According to a search for hops corrected in HSE06 (with a learned potential, which alone relaxed some or all structures), TaMnO4 (P-1) (remark: here with no correction for the supercell's size) has an Em(V_O) along the lowest-barrier path (HSE06) of 1.66 eV. According to r²SCAN, chalcopyrite CaGeN2 has a computed direct band gap of 3.34 eV. At the r²SCAN level, Pu2C3-type diyttrium tricarbide shows a net magnetization of 0.00 Bohr magnetons per atom. At the band alignment (HSE06, as a correction to r2SCAN+rVV10) level, gallium(III) phosphide(110) shows a CBM energy above the H⁺/H₂ level at pH 7 (HSE06) of 0.53 eV, a HSE06 driving force for water oxidation at pH 7 of 0.48 eV and a lower of the HER and OER driving forces at pH 7 for the most stable facet (HSE06) of 0.48 eV. In the lab, CrN (Fm-3m) shows a density of 6.1 g/cm³ (NaCl type, X-ray density, X-ray powder diffraction) and a cohesive energy of 5.15 eV per atom (rock-salt). At the r2SCAN+rVV10 level, rock-salt CrN (Fm-3m) shows a mass per unit volume of 6.21 g/cc, an energy relative to competing phases of -326 meV per atom and an atomization energy per atom of 5.20 eV/atom. At the HSE level, FeSr4O6 (C2/c) shows a computed direct band gap of 1.93 eV. At the GGA-PBEsol level, Ir3ZrMg2(110) (Cmmm) shows a surface energy per unit area of 2.28 J m⁻². At the r²SCAN level, ordered CdSn0.5Ge0.5N2 (Pmn21) shows an enthalpy of formation of 0.04 eV/atom. At the HSE06+D3 level, Ag2In2TeSe3 (C2) shows a cell volume per atom of 28.2 Å³/atom. According to r²SCAN, Pr3AlN (Pm-3m) has a mass per unit volume of 6.00 g/cc, an energy relative to competing phases of -55 meV per atom and a density of states at the Fermi energy of 0.36 per eV per atom. According to r²SCAN, MnHf3N(130) (Cmcm) has a surface energy per unit area of 1.87 J m⁻². At the r2SCAN+rVV10 level, Bi2InAuAg2 (Cmcm) shows an enthalpy of formation of 0.02 eV/atom. At the r²SCAN level, W2Nb5 (R-3m) shows an enthalpy of formation of -0.03 eV/atom. According to the study of a defect (r2SCAN+rVV10, along one configuration coordinate), Co on Cu's site in Cu2Ga2Te3S (C2) has a full width at half height of the defect luminescence band at 300 K of 0.21 eV and a HR factor of the defect of 7.8. According to r²SCAN, RhBiSe(100) (P213) (remark: on (100), S next to Rh, H to Se) has a r2SCAN H2S* dissociation barrier of 0.69 eV, a r2SCAN final-state (FS) energy of H2S split into neighbouring adsorbates of -0.22 eV and an ETS for H2S dissociation in r2SCAN of -0.193 eV. According to r²SCAN, MgHg2CdTe4 (I-42m) has a cell volume per atom of 35.0 Å³/atom. In the lab, NdScO3 (Pnma) shows a band gap of 5.52 eV (film, ellipsometry). According to HSE, neodymium scandium oxide (Pnma) (remark: 4f levels left out) has a computed VBM–CBM gap of 6.15 eV. According to HSE, ordered LiBa0.5Sr0.5H3 (P4/mmm) has a computed VBM–CBM gap of 2.96 eV. At the r2SCAN+rVV10 level, La3Si6N11 (P4bm) shows a net magnetization of 0.00 Bohr magnetons per atom. At the HSE level, PtAgPS2 (Cmc21) shows a computed VBM–CBM gap of 0.92 eV. At the HSE level, In9Ba19N9 (C2/m) shows a computed VBM–CBM gap of 0.00 eV. At the r2SCANh level, Sn16Zn7CaO40 (Fmm2) shows a cell volume per atom of 13.1 Å³/atom. At the r²SCAN level, In7Sc8AgF48 (R-3) shows a mass per unit volume of 3.77 g/cc, an energy relative to competing phases of 8 meV per atom and an atomization energy per atom of 4.89 eV/atom. At the r²SCAN level, the (1-10) surface of Ag4Hg3Sn2Se9 (P1) shows a surface energy per unit area of 0.19 J m⁻².